Computed values

Formula  Space group  Case  Functional  Remark  Result  measured
InBNAs  P3m1, No. 156  at 1 GPa  rev-vdW-DF2  -  lattice constant a 2.963 angstrom; c 15.37 angstrom; crystal density 6.097 g cm⁻³; average nearest-neighbour interatomic distance 2.112 angstrom; minimum distance from As to its nearest neighbors 1.993 angstrom; maximum first-shell bond length around arsenic 2.072 angstrom  -
TaLaO₄  P2/c, No. 13  -  MACE-MPA-0 (machine-learned potential)  -  atomic volume 14.1 A^3/atom  TaLaO4 (Cmc21): volume = 13.63 Å³/atom (diffraction)
LiH  Fm3̄m, No. 225  -  r2SCAN meta-GGA  -  bulk elastic modulus 39 GPa  bulk modulus = 35.7 GPa (NaCl structure)
Sr2MnO3Cl  P4/nmm  spins alternating (100) planes  rSCAN  doubtful  DOS near EF (about ±0.4 eV) 0.145 states/eV per atom  -
PtPdSi  P6̄2m, No. 189  -  PET-OMat-S (machine-learned potential)  -  atomic volume 14.8 A^3/atom  -
AlFeBi₂O₆  C2/m, No. 12  -  PET-OMat-S (machine-learned potential)  -  atomic volume 12.0 A^3/atom  -
zinc-blende SiGe  -  -  DFT (PBEsol)  -  atomic volume 21.2 A^3/atom  -
CoPtFe₂  Pmmm, No. 47  on the lattice of Fe2PtPd  DFT (PBEsol)  -  DOS near EF (about ±0.2 eV) 1.076 states/eV per atom; ⟨vF⟩ 2.948 10⁵ m/s; spin polarization P close to the Fermi level -69.36 %; largest local magnetic moment (spin contribution) 2.854 Bohr magnetons  -
HfZr2TiO8  P-42m  -0.75% biaxial strain in the (001) plane  DFT (PBEsol)  -  calculated Eg 3.33 eV  -
zinc-blende InP  F-43m  -  GFN1-xTB (tight binding)  -  empirically predicted hardness HV 3.926 GPa; speed of sound (longitudinal, polycrystalline) 4.756 km s⁻¹; transverse sound velocity vt of the polycrystalline aggregate 2.393 km s⁻¹; θD^el 267.4 K  hardness = 520 kgf/mm² (zincblende), longitudinal speed of sound = 5.16 km/s, transverse speed of sound = 3.1 km/s, Debye temperature = 321 K
Ti₂ZrHfO₈  I4̄m2, No. 119  -  DFT (PBE)  doubtful: it includes the strain energy of another functional's geometry  formation energy -3.21 eV/atom  -
hexagonal Pr₂O₃  -  +1% biaxial strain in the (10-10) plane  MACE-MPA-0 (machine-learned potential)  -  atomic volume 16.2 A^3/atom  unstrained Pr2O3 (P321): volume = 15.40 Å³/atom (diffraction)
In₂PBi  R3m, No. 160  -1.6% uniaxial strain along [11-20]  vdW-DF  -  DOS near EF (about ±0.2 eV) 0.202 states/eV per atom; ⟨vF⟩ 3.488 10⁵ m/s; strain energy Es 0.856 meV atom⁻¹; stress along the uniaxial loading direction (positive for tension) -0.521 GPa  -
GaInP₂  R3m, No. 160  on the lattice of InGaAs2  r2SCAN meta-GGA  -  Hill shear modulus 38.00 GPa; E_VRH 88.39 GPa; elastic stiffness c11 96.11 GPa; elastic stiffness c12 18.69 GPa; elastic stiffness c13 13.01 GPa  -
tetragonal SiS₂  -  -  PBE+D3(BJ)  -  formation energy -0.75 eV/atom  SiS2 (Ibam): formation enthalpy = -250.6 kJ/mol (298 K)
Cr₃Ca₄O₁₀  I4/mmm, No. 139  -  r2SCAN meta-GGA  -  magnetic moment 0.35 Bohr magnetons per atom  -
SiO₂  Cmcm, No. 63  -0.5% biaxial strain in the (100) plane  HSE06@PBE  -  calculated lowest direct band-gap energy E_dir 7.263 eV  unstrained SiO2 (P42/mnm): optical gap = 8.75 eV (single crystal, 290 K, optical absorption threshold)
Ti₃VSi₄  Pm, No. 6  -  DFT (PBE)  -  crystal density 4.399 g cm⁻³; average nearest-neighbour interatomic distance 2.468 angstrom; lattice constant a 4.959 angstrom; b 3.639 angstrom; c 6.420 angstrom; angle β between the conventional lattice vectors a and c 90.67 degrees  -
Ba2PbSnH8  P4mm  -  PBE+D3  doubtful: it includes the strain energy of another functional's geometry  formation energy -0.15 eV/atom  -
SiC  R-3m  +1.6% uniaxial strain along [11-20]  AM05  without LO-TO splitting  highest Γ-point phonon frequency 931 cm^-1  unstrained SiC (3-layer polytype, F-43m): highest zone-centre phonon = 795 cm⁻¹ (Raman)
BiGaFe₃  R3̄m, No. 166  +1.6% biaxial strain in the (0001) plane, other dimensions held  DFT (PBEsol)  -  magnetic moment 1.30 Bohr magnetons per atom  -
Ca₂H₃NO₆  P6̄2m, No. 189  -  DFT (PBEsol)  -  formation energy -1.67 eV/atom  -
AlGaP₂  P4̄m2, No. 115  -  DFT (PBE)  -  lattice constant a 3.895 angstrom; c 5.502 angstrom; crystal density 3.155 g cm⁻³; average nearest-neighbour interatomic distance 2.382 angstrom  -
AlCu  R-3m  +0.5% biaxial strain in the (10-10) plane  DFT-LDA  doubtful  ⟨vF⟩ 7.758 10⁵ m/s  -
Hf₂SrBaO₆  Fm3̄m, No. 225  -  DFT (PBEsol)  -  calculated lowest direct band-gap energy E_dir 3.591 eV  -
NbTaK₂O₆  R3m, No. 160  -1.5% biaxial strain in the (0001) plane  DFT-LDA  doubtful  direction-averaged hole mass mh (harmonic mean) 1.402 mₑ  -
HfSiO₄  P4̄2₁m, No. 113  -  GLLB-SC  -  direction-averaged hole mass mh (harmonic mean) 2.744 mₑ  -
PrOBr  P4/nmm, No. 129  -  DFT (PBE)  doubtful: the run may have ended in a false, metastable or unconverged electronic or spin state  magnetic moment 0.67 Bohr magnetons per atom  -
BiSbGa₂Te₆  Pm, No. 6  -  vdW-DF-cx  doubtful: it includes the strain energy of another functional's geometry  formation energy -0.15 eV/atom  -
Ca₂KCsSb₂  Pmmm, No. 47  -  PW91  -  DOS near EF (about ±0.2 eV) 0.285 states/eV per atom  -
Nb₄S₅Se₃  P3m1, No. 156  -  PBE+D3(BJ)  -  atomic volume 19.6 A^3/atom  -
RbI  Fm3̄m, No. 225  on the lattice of KI  GLLB-SC  -  direction-averaged hole mass mh (harmonic mean) 1.111 mₑ  -